First-principles data

La2CrAlO6 in R-3 was studied in PET-OMat-S (machine-learned potential), where its shear modulus (Hill average) equals 98.01 GPa, its Young's modulus (Hill average) equals 247.3 GPa, its elastic constant C11 equals 307.9 GPa, its elastic constant C12 equals 118.4 GPa, its elastic constant C13 equals 99.16 GPa and its elastic constant C33 equals 309.2 GPa.
Within SevenNet-l3i5+D3(BJ) (machine-learned potential), orthorhombic ZnSiO₃ in Imm2, #44 is found to have a shear modulus (Hill average) of 82.24 GPa, a Young's modulus (Hill average) of 215.5 GPa, a Poisson's ratio (Hill average) of 0.310, a longitudinal speed of sound in a polycrystal of 7.502 km/s, a transverse speed of sound in a polycrystal of 3.934 km/s and an elastic Debye temperature of 633.5 K.
Within PET-MAD-S 1.6 (machine-learned potential), Cd2ZnN2 in I4/mmm is found to have a shear modulus (Hill average) of 40.30 GPa, a Young's modulus (Hill average) of 108.2 GPa, an elastic constant C11 of 198.5 GPa, an elastic constant C12 of 77.30 GPa, an elastic constant C13 of 64.52 GPa and an elastic constant C33 of 222.0 GPa.
Experimentally, Ir (Fm-3m) has a shear modulus of 210 GPa (fcc), a Young's modulus of 524 GPa (fcc), a C11 of 600 GPa (single crystal, 294 K), a C12 of 242 GPa (single crystal, 300 K), a C44 of 256 GPa (single crystal, 300 K) and a Poisson's ratio of 0.262 (A1 (fcc)). fcc Ir in Fm3̄m, #225 was studied in GFN1-xTB (tight binding), where its shear modulus (Hill average) equals 110.5 GPa, its Young's modulus (Hill average) equals 282.7 GPa, its elastic constant C11 equals 352.9 GPa, its elastic constant C12 equals 142.8 GPa, its elastic constant C44 equals 114.3 GPa and its Poisson's ratio (Hill average) equals 0.279.
cubic ScNiP in F4̄3m, #216 was studied in r²SCAN, where its shear modulus (Hill average) equals 77.70 GPa, its Young's modulus (Hill average) equals 196.7 GPa, its elastic constant C11 equals 240.8 GPa, its elastic constant C12 equals 89.71 GPa and its elastic constant C44 equals 79.20 GPa.
hexagonal Co₄InBi in P6̄m2, #187 was studied in MACE-MPA-0 (machine-learned potential), where its shear modulus (Hill average) equals 31.70 GPa, its Young's modulus (Hill average) equals 87.35 GPa, its elastic constant C11 equals 185.3 GPa, its elastic constant C12 equals 128.0 GPa, its elastic constant C13 equals 50.36 GPa and its elastic constant C33 equals 244.5 GPa.
Experimentally, CdTe (F-43m) has a shear modulus of 14 GPa (polycrystal, 298 K), a Young's modulus of 37 GPa (zincblende), a C11 of 53.6 GPa (300 K), a C12 of 36.5 GPa (zinc blende) and a C44 of 20.61 GPa (zinc blende, 77 K). Within PBE, zinc-blende CdTe in F4̄3m, #216 is found to have a shear modulus (Hill average) of 13.36 GPa, a Young's modulus (Hill average) of 35.61 GPa, an elastic constant C11 of 46.45 GPa, an elastic constant C12 of 30.04 GPa and an elastic constant C44 of 18.52 GPa.
Within SevenNet-l3i5 (machine-learned potential), cubic BaCu₃Ru₄O₁₂ in Im3̄, #204 is found to have a shear modulus (Hill average) of 68.31 GPa, a Young's modulus (Hill average) of 184.5 GPa, an elastic constant C11 of 320.7 GPa, an elastic constant C12 of 147.9 GPa, an elastic constant C44 of 58.33 GPa and a Poisson's ratio (Hill average) of 0.350.
Within EAM (force field), orthorhombic CoPtPdNi in Pmmm, #47 is found to have a shear modulus (Hill average) of 59.47 GPa, a Young's modulus (Hill average) of 163.0 GPa, a Poisson's ratio (Hill average) of 0.370, a longitudinal speed of sound in a polycrystal of 4.621 km/s, a transverse speed of sound in a polycrystal of 2.097 km/s and an elastic Debye temperature of 300.4 K.
Within SevenNet-0 (machine-learned potential), rhombohedral In₂GeS in R3m, #160 is found to have a shear modulus (Hill average) of 9.23 GPa, a Young's modulus (Hill average) of 25.57 GPa, an elastic constant C11 of 46.88 GPa, an elastic constant C12 of 32.44 GPa, an elastic constant C13 of 29.76 GPa and an elastic constant C33 of 58.77 GPa.
As measured, ZnTe (F-43m) has a shear modulus of 23.5 GPa and a Young's modulus of 61 GPa (literature aggregate value). Within PET-OMat-S (machine-learned potential), wurtzite ZnTe is found to have a shear modulus (Hill average) of 20.93 GPa, a Young's modulus (Hill average) of 53.61 GPa, an elastic constant C11 of 70.78 GPa, an elastic constant C12 of 31.19 GPa, an elastic constant C13 of 19.00 GPa and an elastic constant C33 of 86.40 GPa.
InGa3Sb4 in P-4m2 was studied in PBEsol, where its shear modulus (Hill average) equals 25.84 GPa, its Young's modulus (Hill average) equals 65.83 GPa, its elastic constant C11 equals 85.83 GPa, its elastic constant C12 equals 23.38 GPa, its elastic constant C13 equals 36.23 GPa and its elastic constant C33 equals 73.54 GPa.
Within SevenNet-l3i5+D3(BJ) (machine-learned potential), trigonal ordered InTe₀.₂₅Se₀.₅S₀.₂₅ in P3m1, #156 is found to have a shear modulus (Hill average) of 10.88 GPa, a Young's modulus (Hill average) of 29.03 GPa, an elastic constant C11 of 55.57 GPa, an elastic constant C12 of 28.40 GPa, an elastic constant C13 of 16.29 GPa and an elastic constant C33 of 38.46 GPa.
Experimentally, BaZrO3 (Pm-3m) at ambient pressure has a shear modulus of 97.2 GPa (polycrystal, 96% dense, 298 K), a Young's modulus of 240.5 GPa (polycrystal, 96% dense, 298 K) and a Poisson's ratio of 0.237 (polycrystal, 96% dense, 298 K). cubic BaZrO3 in Pm-3m (at 4 GPa) was studied in r²SCAN, where its shear modulus (Hill average) equals 106.4 GPa, its Young's modulus (Hill average) equals 266.8 GPa, its elastic constant C12 equals 94.62 GPa, its elastic constant C44 equals 93.50 GPa and its Poisson's ratio (Hill average) equals 0.254.
Experimentally, unstrained HfC (B1 NaCl, Fm-3m) has a shear modulus of 193 GPa. Experimentally, unstrained HfC (cubic, Fm-3m) has a Poisson's ratio of 0.18. Experimentally, unstrained HfC (rock salt, Fm-3m) has a Young's modulus of 424 GPa. Within PET-OMat-S (machine-learned potential), cubic HfC in Fm3̄m, #225 (at the lattice parameters of TiC) is found to have a shear modulus (Hill average) of 297.2 GPa, a Young's modulus (Hill average) of 749.0 GPa, an elastic constant C11 of 1150 GPa, an elastic constant C12 of 206.2 GPa, an elastic constant C44 of 216.1 GPa and a Poisson's ratio (Hill average) of 0.260.
Within PBE, tetragonal CuNa₂SbI₆ in P4/m, #83 (remark: doubtful) is found to have a shear modulus (Hill average) of 6.47 GPa, a Young's modulus (Hill average) of 17.60 GPa, an elastic constant C11 of 25.75 GPa, an elastic constant C12 of 18.54 GPa, an elastic constant C13 of 14.80 GPa and an elastic constant C33 of 43.70 GPa.